First-principles data

HSE06@PBE gives ZnO (space group P42/mnm) a theoretical band gap of 2.49 eV. In experiments on ZnO (P63mc), the band gap is 3.37 eV (300 K).
PBE+D3(BJ) gives a neutral Ge-on-C antisite in Ge2CO2 (space group I-4m2) (25-atom cell, from the pure elements) a formation enthalpy of 3.02 eV.
HSE06@PBE gives MgGeSi₂O₆ (space group R3, #146) a theoretical band gap of 4.16 eV.
revPBE predicts that InScGa₂O₆ (space group R3, #146) (remark: doubtful: it includes the strain energy of another functional's geometry) has a ΔHf of -1.98 eV/atom.
PBE+D3 predicts that a neutral tin vacancy (V_{Sn}) (site 1 of 2) in Sn₂ZnMgO₆ (space group R3, #146) (40-atom cell) has a cell spin magnetic moment of 4 Bohr magnetons and a maximum local spin moment of 0.563 Bohr magnetons.
GGA-PBEsol predicts that InSc₂Y₂N₅ (space group I4/mmm, #139) has a B0 of 183 GPa.
r²SCAN predicts that a tin substitutional on thallium (Sn_{Tl}) (site 2 of 3) in Tl₅Th₃ (space group Cmcm, #63) (1 in 20) has a mean density of states in a window of roughly ±0.4 eV centred on EF of 0.567 states/eV per atom.
GGA-PBE predicts that Li₂GeSe₂S (space group Cc, #9) has an average volume per atom of 23.0 Å³/atom.
GGA-PBE predicts that a neutral magnesium-on-palladium antisite (Mg_{Pd}) (12-fold site) in Pd₅MgP (space group P4/mmm, #123) (28-atom cell) has a mean density of states in a window of roughly ±0.4 eV centred on EF of 0.253 states/eV per atom.
HSE06@PBE predicts that a (001)-oriented surface of BiPO₄ (bismuth orthophosphate) (space group Cmcm, #63) (7.2 Å film) has a theoretical band gap of 5.53 eV. When bulk BiPO4 (P21/c) is measured, the band gap is 3.87 eV (powder, diffuse reflectance).
SevenNet-0 (machine-learned potential) predicts that a (110)-oriented surface of cubic dimagnesium stannide (9.5 Å film) has a surface energy per unit area of 0.59 J/m^2.
SevenNet-l3i5 (machine-learned potential) predicts that Cl substituting for Te in rock-salt LaTe (space group Fm-3m) (1 in 16) has a substitution energy of 0.11 eV.
PET-OMat-S (machine-learned potential) predicts that the (110) surface of ZnTe (space group F-43m) (4.3 Å film) has a surface energy per unit area of 0.19 J/m^2. In the lab, it shows a surface energy of 0.56 J/m² ((110) face, fracture energy, fracture experiments).
GGA-PBEsol predicts that AlSc₂N₃ (space group I4/mmm, #139) has a ΔHf of -1.74 eV/atom.
GGA-PBEsol gives a (110)-oriented surface of InKS₂ (space group I4̄2d, #122) (7.6 Å film) an electron affinity χ of 2.92 eV.
GGA-PBEsol gives a (110)-oriented surface of NiLuP (space group F4̄3m, #216) (4.1 Å film) an electron affinity χ of 3.17 eV.
bond-order (force field) predicts that Cd₅Se₃Te₂ (space group Imm2, #44) has an average volume per atom of 30.0 Å³/atom.
r²SCAN gives a (110) film of RuAl (about 12 Å thick, with Mg for the outermost Al) an E_vac − EF of 3.97 eV.
MACE-MPA-0 (machine-learned potential) gives a (100)-oriented surface of PdCo₃ (space group Imm2, #44) (5.1 Å film) a surface energy per unit area of 2.01 J/m^2.
GGA-PBEsol gives TiAl (titanium monoaluminide) (space group C2/m, #12) a mean density of states in a window of roughly ±0.2 eV centred on EF of 0.663 states/eV per atom and a ⟨vF⟩ of 3.231 10⁵ m/s.
GGA-PBE gives a mercury substitutional on aluminum (Hg_{Al}) in AlIn₂ScN₄ (space group P4̄2m, #111) (1 in 4) a cell parameter a of 4.938 Å, a lattice constant c of 4.793 Å, a ⟨d⟩ from the doped site to its 4 NNs of 2.322 Å and a relative variation of the volume per atom of 3.147 %.
GGA-PBEsol predicts that NiRuSi₄ (space group P4/mmm, #123) has a c33 of 228.5 GPa, a c44 of 72.07 GPa, a Poisson's ratio (Hill) of 0.369, a polycrystalline P-wave velocity of 6.577 km s⁻¹, a polycrystalline transverse sound velocity of 2.997 km s⁻¹ and a θD from the mean sound velocity of 418.5 K.
PET-OMAD-S (machine-learned potential) gives SnIn₂BiCu₂Au₃ (space group P3m1, #156) a ΔHf of -0.01 eV/atom.
GGA-PBEsol predicts that the (110) surface of NbVO4 (space group I41md) (9.4 Å film) has a mean density of states in a window of roughly ±0.2 eV centred on EF of 0.421 states/eV per atom, a spin polarisation near the Fermi level of 88.23 % and a maximum local spin moment of 1.386 Bohr magnetons.
r²SCAN gives a free-standing 2D crystal of Sn₂GeSe₆ an E_vac − E_VBM of 6.17 eV.
WC predicts that Pt₂Pd₂GeSn (space group Pmmm, #47) has a mean density of states in a window of roughly ±0.4 eV centred on EF of 0.294 states/eV per atom.
GGA-PBE gives hexagonal nickel monotelluride an average volume per atom of 18.6 Å³/atom. In experiments on it, the volume is 18.15 Å³/atom (diffraction).
GGA-PBE gives zinc-blende CdS (space group F-43m) an average volume per atom of 26.1 Å³/atom. Measurements on it find a volume of 24.81 Å³/atom (diffraction).
GGA-PBE predicts that Co₃Mn₃AsSbP (space group P6̄, #174) has a ΔHf of -0.26 eV/atom.
r²SCAN predicts that a (112̄0)-oriented surface of Mg₃P₂ (trimagnesium diphosphide) (space group P3̄m1, #164) (10.3 Å film) has an electron affinity χ of 3.22 eV.
MACE-MPA-0 (machine-learned potential) predicts that CuNi₂Co (space group Pmm2, #25) (remark: without LO-TO splitting) has a highest optical phonon frequency at Γ of 256 cm^-1.
GGA-PBEsol gives AlGaP₂ (space group Pmc2₁, #26) a B0 of 86 GPa.